First-principles data

Formula & Symmetry & Case & observed & Theory & Remark & Result \\
\hline
C4H4TlI3N2 & No. 2 & 4 GPa & - & rVV10 & - & volume 16.3 Å³ per atom \\
Pb2BO3Br & No. 150 & - & - & LAK & - & energy of formation -1.97 eV per atom \\
Ca2Cs2PAs & No. 119 & - & - & vdW-DF-cx & doubtful: it includes the strain energy of another functional's geometry & energy relative to the P4mm order -0.320 meV/atom \\
SnLi2F6 & No. 150 & ε_biax = +2% in the (10-10) plane & - & GW (G0W0@PBEsol) & - & calculated smallest direct gap 9.617 eV \\
Cu2YGeP & No. 107 & at the lattice parameters of YRu2GeP & - & HISS & doubtful & density of states within about 0.2 eV of the Fermi level 0.167 states/eV per atom \\
GeBiSbSe4 & - & freestanding sheet & - & HSE06@PBE & - & ionization potential 5.67 eV \\
TaAsSe & No. 71 & at the lattice parameters of TaAsTe & - & GGA-PBEsol & - & calculated band gap 0.00 eV \\
AgAlSiSe4 & I-4 & - & - & GGA-PBEsol & - & energy of formation -0.51 eV per atom \\
ZnCdCa2Se4 & No. 121 & - & - & HSE06 & - & calculated band gap 2.55 eV \\
InLi3 & No. 139 & - & - & GGA-PBEsol & - & volume 17.8 Å³ per atom \\
GaCrF6 & No. 147 & - & - & PBEsol+U & doubtful: it includes the strain energy of another functional's geometry & energy relative to the R-3 order 0.134 meV/atom \\
SnPd3 & No. 225 & - & SnPd3 (Pm-3m): volume 15.71 Å³/atom (diffraction) & HSE06 & - & volume 16.1 Å³ per atom \\
NpLi3S4 & No. 69 & - & - & HISS & - & net moment 0.25 μB per atom \\
AlCr2TiC2 & No. 194 & -1% strain applied along the [0001] axis & - & r²SCAN & - & density of states within about 0.4 eV of the Fermi level 0.508 states/eV per atom; spin polarisation near the Fermi level 32.48 %; largest spin moment on one atom 1.596 μB \\
In3Rh2Fe & No. 123 & - & - & r²SCAN & not the ground state & density of states within about 0.2 eV of the Fermi level 0.489 states/eV per atom; spin polarisation near the Fermi level -30.06 %; shear modulus (Hill average) 42.34 GPa; Young's modulus (Hill average) 115.2 GPa; elastic constant C11 165.7 GPa; elastic constant C12 143.5 GPa \\
Cu3KRb2P2 & No. 166 & - & - & vdW-DF3-opt2 & - & hole mass (harmonic mean over directions) 1.082 m_e \\